DFT results

## YPd2Si2 [#139], with the lattice vectors of ZrPd2Si2
PBEsol results
mean distance to the closest neighbouring atom: 2.469 Å
average Y-site bond length (16 nearest neighbors): 3.098 Å

## FeSi2 [Fm-3m]
LDA results
mean atomic volume: 13 Å³/atom
expt.: FeSi2 (P4/mmm): volume 12.47 Å³/atom (diffraction)

## Mo2TaNbC4 [#47]
HSE06 results
theoretical band gap: 0.0 eV

## Nb4B2SnGe [#187]
PBEsol results
heat of formation: -0.5 eV per atom

## WV4C5 [#187]
MACE-MPA-0 (machine-learned potential) results
Hill shear modulus: 145.1 GPa
Young's modulus (Voigt–Reuss–Hill average): 382.4 GPa
elastic constant C11: 551.6 GPa
elastic constant C12: 221.3 GPa
elastic constant C13: 220.0 GPa
elastic constant C33: 758.6 GPa

## ordered Mg0.4Cd0.6Te [#160], -1% isotropic strain within the (10-10) plane
PBEsol results
strain-induced change in total energy: 1.203 meV per atom
mean biaxial stress (tension positive): -0.571 GPa

## ordered TiIn0.5Ga0.5 [#123], with the lattice vectors of Ti2InAl
PBEsol results
phonon-limited basal-plane resistivity at 300 K: 14.93 micro-ohm cm
e-ph resistivity at 300 K (I ∥ c): 69.54 micro-ohm cm
e-ph coupling constant: 0.313
mean free path of electrons at 300 K: 6.424 nm

## ScIr2Ga2 [#139]
MACE-MPA-0 (machine-learned potential) results
remark: without LO-TO splitting
maximum zone-center phonon frequency (no LO-TO splitting): 284 cm⁻¹

## Fe2AlSi2 [#164]
PBEsol results
theoretical band gap: 0.0 eV

## calcium fluoride (CaF2) [#58]
PBEsol results
shear sound speed (polycrystalline): 2.934 km s⁻¹
θD^el: 392.1 K
expt.: CaF2 (Fm-3m): transverse speed of sound 3.67 km/s (295.5 K, Hill average of single-crystal constants), Debye temperature 475 K (calorimetric, Debye fit to heat capacity data, heat capacity fit)

## ScZrCu2Ga2 [#187]
PBEsol results
electronic density of states near the Fermi level (within about 0.2 eV): 0.693 states/eV per atom
Hill shear modulus: 63.19 GPa
Young's modulus (Voigt–Reuss–Hill average): 160.0 GPa
elastic constant C11: 221.5 GPa
elastic constant C12: 77.48 GPa
elastic constant C13: 80.76 GPa

## YScTi [#107]
SevenNet-l3i5 (machine-learned potential) results
compression modulus: 68 GPa

## AlBP2 [#31], uniaxially strained by +2.4% along [001]
MACE-MPA-0 (machine-learned potential) results
mean atomic volume: 16 Å³/atom

## NaTlAg2Te2 [#164]
r²SCAN results
heat of formation: -0.4 eV per atom

## InAlBAs3 [#31]
PBEsol results
remark: doubtful: the gap is so narrow that the bands may be inverted
direction-averaged hole mass mh (harmonic mean): 0.130 m_0

## barium oxide (BaO) [#216]
AFQMC results
mean atomic volume: 26 Å³/atom